DFT results

With r²SCAN+U, we obtain for Ni₅SiO₈ [F4̄3m] a calculated band gap of 0.00 eV.
With PBEsol, we obtain for LiTi₄N₄ [I4/m] a bulk modulus of 188 GPa.
With r²SCAN, we obtain for the (201) face of Si₁₃As₉ [P2/m] (remark: may be polar) a surface energy of 0.32 J/m².
With HSE06, we obtain for HgGa₂GeAs₄ [I4̄2m] a volume of 24.1 Å³ per atom.
With HSE06, we obtain for SnGe₂O₆ [P4₂/mnm] (temperature: 300) a lattice thermal conductivity in its best direction at 300 K by the Boltzmann equation in HSE06 of 28.59 W/(m K), a mean lattice thermal conductivity with one isotope of each element at 300 K by the Boltzmann equation in HSE06 of 25.80 W/(m K), a share of the heat-carrying phonons' scattering that is by four-phonon collisions at 300 K by the Boltzmann equation in HSE06 of 2.3 %, a free path beyond which half of the heat is carried at 300 K by the Boltzmann equation in HSE06 of 66.6 nm, a lattice thermal conductivity along a at 300 K by the Boltzmann equation in HSE06 of 22.75 W/(m K) and a lattice thermal conductivity along b at 300 K by the Boltzmann equation in HSE06 of 22.75 W/(m K).
Calculations on the (100) face of (S₄)(S₆)(As₄O₆)₂ [Cm] with r²SCAN+rVV10 yield a surface energy of 0.14 J/m².
Calculations on RhB [P63/mmc] with first-order quasi-harmonic phonons in HSE06 (with r²SCAN's k-mesh correction) yield a volume at 300 K with vibrations by HSE06 of 10.05 Å³ per atom and a share of the positive part of the expansion at 300 K that modes with a negative Grüneisen parameter cancel, by HSE06 of 0.00 %.
Calculations on YMg₂ [Fd3̄m] with r²SCAN yield an energy of formation of -0.11 eV per atom. In experiments on YMg2 (P63/mmc), the formation enthalpy is -36.01 kJ/mol (calorimetry).
With r²SCAN, we obtain for Rb3Ba4AgHf2Zr2Nb4O24 [Cmm2] a bulk modulus of 176 GPa.
With r²SCAN, we obtain for LuGaO₃ [P6₃cm] (temperature: 300) a lattice thermal conductivity along c at 300 K by the Boltzmann equation in r2SCAN of 16.88 W/(m K).
With r²SCAN, we obtain for Ti₃N₂S₂ [R3̄m] a volume of 13.3 Å³ per atom.
Calculations on CsRbGa₂TaO₅(AsO₄) [Pm] with r²SCAN yield an energy of formation of -2.22 eV per atom.
Calculations on MgMn(CO₃)₂ [R3̄] with r²SCAN+U yield a shear modulus of 58 GPa and a Young's modulus of 149 GPa.
Calculations on LiGa2AsSe2 [I-4m2] with r²SCAN yield an electronic permittivity by r2SCAN of 6.89.
Calculations on HgCdO₂ [R3̄m] with DD-r²SCANH with spin-orbit coupling yield a calculated band gap of 2.65 eV.
With Boltzmann equation in PET-MAD, on a structure that the potential relaxed and DFT didn't, we obtain for AgBaCuSiTe₄ [I4̄] (temperature: 300) a mean lattice thermal conductivity at 300 K by the Boltzmann equation in a learned potential of 0.56 W/(m K), a lattice thermal conductivity in its best direction at 300 K by the Boltzmann equation in a learned potential of 0.66 W/(m K), a lattice thermal conductivity in its worst direction at 300 K by the Boltzmann equation in a learned potential of 0.36 W/(m K), a ratio of the best direction's lattice thermal conductivity to the worst's at 300 K by the Boltzmann equation in a learned potential of 1.81, a mean lattice thermal conductivity with one isotope of each element at 300 K by the Boltzmann equation in a learned potential of 0.58 W/(m K) and a mean width of the phonons, as a share of their frequency, at 300 K by the Boltzmann equation in a learned potential of 7.99 %.